DFT results

trigonal Sc3In2Ga3BAl3N12 in No. 143
functional: PBEsol
average volume per atom: 11.8 A^3/atom

RbTiPBr2 in P-6m2
functional: PBE
D(E) averaged from about 0.4 eV below to about 0.4 eV above E_F: 0.329 states/eV per atom

dhcp Co in P63/mmc
functional: MEAM (force field)
average volume per atom: 11.1 A^3/atom
experimental value: Co (Fm-3m): volume = 11.13 Å³/atom (291 K, diffraction)

orthorhombic Fe2PdPt5 in No. 69
functional: EAM (force field)
Voigt–Reuss–Hill shear modulus: 69.42 GPa
Hill-averaged Young's modulus: 191.5 GPa
ω_max(Γ) of the simulation cell: 213.3 cm⁻¹
excess enthalpy over a mechanical mixture of Pmmm FePd3 and Pmmm FePt3: 5.643 meV/atom

rhombohedral VGe2Sb (11-20) surface in No. 160, 5.5 Å thick
functional: PBE
remark: doubtful: it includes the strain energy of another functional's geometry
γ_surf: 0.46 J/m^2

trigonal SnGe2 (10-11) surface in No. 164, 7.0-Å-thick slab passivated with hydrogen
functional: AM05
D(E) averaged from about 0.2 eV below to about 0.2 eV above E_F: 0.042 states/eV per atom

niningerite (magnesium monosulfide), (1 1 0) face, 7.3 Å thick
functional: HSE06@PBE
ionization potential: 5.93 eV

trigonal ordered Ge1.5Si1.5C in No. 156, Sb replacing Ge (next to 1 Ge and 3 Si), on 1 of 12 sublattice sites
functional: r2SCAN
substitutional energy: 1.51 eV